compound	symmetry	theory	volume per atom [Å3/atom]	observed
orthorhombic AgNiO2	Cmcm, No. 63	PBE	12	AgNiO2 (R-3m): volume 11.45 Å³/atom (diffraction)